Task: estimate the MS2 result for LiN3 (C2/m, #12).
Answer: G_iso 13.9 GPa, polycrystalline elastic modulus E 36.5 GPa, ν (polycrystalline) 0.316, C11 63.1 GPa, C12 16.6 GPa and C13 6.4 GPa

Q: What does HSEsol give for C15 V2Hf (Fd-3m, #227)?
A: The G_iso is 63.1 GPa, the polycrystalline elastic modulus E is 163 GPa, the ν (polycrystalline) is 0.293, the C11 is 214 GPa, the C12 is 72.2 GPa and the C13 is 95.8 GPa.
As measured, V2Hf (Fd-3m) has a Poisson's ratio of 0.37 (300 K, ultrasonic), a C11 of 128 GPa (Laves C15, 200 K) and a C12 of 102 GPa (Laves C15, 200 K).

Q: What does PBE+U give for corundum-type V2O3 (R-3c)?
A: The G_iso is 87.0 GPa, the polycrystalline elastic modulus E is 227 GPa and the ν (polycrystalline) is 0.307.
Experiment gives it a shear modulus of 80.18 GPa (α-Al2O3 type (trigonal), single crystal, 273 K, Hill average, ultrasonic pulse) and a Poisson's ratio of 0.294 (α-Al2O3 type (trigonal), single crystal, 298 K, Hill average, ultrasonic pulse).

Q: What does vdW-DF2 give for Ni2LuB2C (I4/mmm, #139)?
A: The G_iso is 65.0 GPa, the polycrystalline elastic modulus E is 172 GPa, the ν (polycrystalline) is 0.323, the C11 is 241 GPa, the C12 is 132 GPa and the C13 is 110 GPa.
In the lab, it shows a C11 of 293.9 GPa (77 K, ultrasonic phase method) and a C12 of 163.4 GPa (77 K, ultrasonic phase method).

Q: What does revTPSS give for dwornikite (NiSO4·H2O)?
A: The G_iso is 33.2 GPa, the polycrystalline elastic modulus E is 84.6 GPa, the ν (polycrystalline) is 0.274, the C11 is 162 GPa, the C12 is 66.8 GPa and the C13 is 38.7 GPa.

Q: What does r²SCANh give for AlB2-type TaB2?
A: The G_iso is 217 GPa, the polycrystalline elastic modulus E is 532 GPa, the ν (polycrystalline) is 0.227, the C11 is 646 GPa, the C12 is 145 GPa and the C13 is 217 GPa.
In experiments on it, the shear modulus is 228 GPa (powder) and the Young's modulus is 550 GPa.

Q: What does r²SCAN0 give for α-Ca?
A: The G_iso is 11.6 GPa, the polycrystalline elastic modulus E is 28.6 GPa, the ν (polycrystalline) is 0.227, the C11 is 24.2 GPa, the C12 is 14.0 GPa and the C13 is 14.0 GPa.
When it is measured, the shear modulus is 7.4 GPa (fcc), the Young's modulus is 20.7 GPa (FCC, 298 K), the Poisson's ratio is 0.31 (fcc, polycrystal), the C11 is 27 GPa and the C12 is 18.2 GPa.

Q: What does r2SCAN give for MnV2O4 (Fd-3m)?
A: The G_iso is 47.8 GPa, the polycrystalline elastic modulus E is 131 GPa, the ν (polycrystalline) is 0.376, the C12 is 157 GPa, the C13 is 157 GPa and the C44 is 66.8 GPa.

Task: estimate the AM05 result for BaB6 (Pm-3m).
Answer: G_iso 134 GPa, polycrystalline elastic modulus E 310 GPa, ν (polycrystalline) 0.155, C11 400 GPa, C12 25.3 GPa and C13 25.3 GPa
When BaB6 (Pm-3m) is measured, the Young's modulus is 385 GPa (CaB6 type).

Q: What does BEEF-vdW give for Sr (Fm-3m)?
A: The G_iso is 5.88 GPa, the polycrystalline elastic modulus E is 14.8 GPa, the ν (polycrystalline) is 0.255, the C11 is 12.9 GPa, the C12 is 8.6 GPa and the C13 is 8.6 GPa.
Measurements on it find a shear modulus of 6.03 GPa (α (A1), 298 K), a Young's modulus of 15.7 GPa, a Poisson's ratio of 0.28 (fcc, polycrystal, derived from measured elastic moduli), a C11 of 17 GPa (from measured phonon spectra) and a C12 of 12.04 GPa (from measured phonon spectra).

Task: estimate the vdW-DF-cx result for xenotime TbPO4.
Answer: G_iso 61.8 GPa, polycrystalline elastic modulus E 163 GPa, ν (polycrystalline) 0.319, C11 283 GPa, C12 30.7 GPa and C13 98.2 GPa

Q: What does r2SCAN give for gamma-Ge3N4 (Fd-3m, #227)?
A: The G_iso is 179 GPa, the polycrystalline elastic modulus E is 432 GPa, the ν (polycrystalline) is 0.204, the C11 is 398 GPa, the C12 is 166 GPa and the C13 is 166 GPa.
Experimentally, it has a shear modulus of 141 GPa (γ, spinel, nanoindentation).